DFT results

- rhombohedral AlB4N5 (space group R3m): PBEsol elastic constant C13 93.65 GPa, elastic constant C33 869.2 GPa, elastic constant C44 178.8 GPa, Poisson's ratio (Hill average) 0.200, Vickers hardness (empirical estimate) 36.55 GPa, longitudinal speed of sound in a polycrystal 13.68 km/s
- trigonal silicon carbide (SiC) (space group P3m1), uniaxial [11-20] strain of +3%: PET-OMAD-S (machine-learned potential) lowest optical phonon at the zone centre (negative if imaginary) 158.3 cm⁻¹
- BeSnPAs (space group I212121): HSE06 calculated smallest direct gap 1.574 eV
- tetragonal LaIrIn3 (space group I4mm): LDA volume 23.3 Å³ per atom
- wolframite-type magnesium molybdate, -3.6% equibiaxial strain in (001): HSE06+BSE binding energy of the lowest direct exciton 0.782 eV, energy of the lowest bright exciton 3.348 eV, refractive index at 589 nm with excitons 2.416 [experiment: unstrained MgMoO4 (C2/m): refractive index 1.84 (powder, at 589 nm, greatest principal value, grain immersion in white light)]
- quicklime (CaO), uniaxial ε_[110] = +1.6%, ε⊥ = 0: r²SCAN+D3(BJ) lowest optical phonon at the zone centre (negative if imaginary) 273.7 cm⁻¹, mean electronic relative permittivity 3.522, long-wavelength refractive index (mean over directions) 1.877 [experiment: unstrained CaO (NaCl type, Fm-3m): electronic permittivity 3.28; unstrained CaO (lime, Fm-3m): refractive index 1.838 (at 589 nm)]
- orthorhombic K2AgSb (space group Cmcm), uniaxial [100] strain of -2.25%: PET-OMat-S+D3(BJ) (machine-learned potential) volume 32.4 Å³ per atom [experiment: unstrained K2AgSb (C2221): volume 33.97 Å³/atom (diffraction)]
- delafossite YCuO2 (space group R-3m), +2% (11-20) biaxial strain, out-of-plane dimension fixed: r2SCAN static permittivity 11.2
- Hf5BN4 (space group I4/m), at 6 GPa: AM05 volume 11.5 Å³ per atom
- Pb2SnZnTe4 (space group Pm): MACE-MPA-0 (machine-learned potential) (remark: without LO-TO splitting) top optical phonon 174 cm⁻¹
- VWCr2 (space group Fm-3m): LDA density of states within about 0.2 eV of the Fermi level 0.557 states/eV per atom, mean Fermi velocity 5.342 10⁵ m/s, shear modulus (Hill average) 116.8 GPa, Young's modulus (Hill average) 308.6 GPa, elastic constant C11 520.1 GPa, elastic constant C12 170.4 GPa
- orthorhombic LaYPtZn (space group Amm2): PBEsol bulk modulus 75 GPa
- NiAs-type NbS (space group P63/mmc), +1.5% biaxial strain in the (10-10) plane: LAK calculated band gap 0.00 eV
- NiSiO3 (space group R3c): PBEsol+SOC largest spin moment on one atom 1.521 μB, largest orbital moment on one atom, in size 0.122 μB
- tetragonal AgTaW2Mo4 (space group P4/mmm): PBEsol lowest optical phonon at the zone centre (negative if imaginary) 97.80 cm⁻¹, resistivity from phonons at 300 K (in the basal plane) 26.02 μΩ cm, resistivity from phonons at 300 K (along c) 22.63 μΩ cm, electron-phonon coupling constant λ 0.447, electrons' mean free path at 300 K 5.463 nm
- tetragonal Hf8Ir2AgAu (space group I4/mmm): PBEsol energy of formation -0.46 eV per atom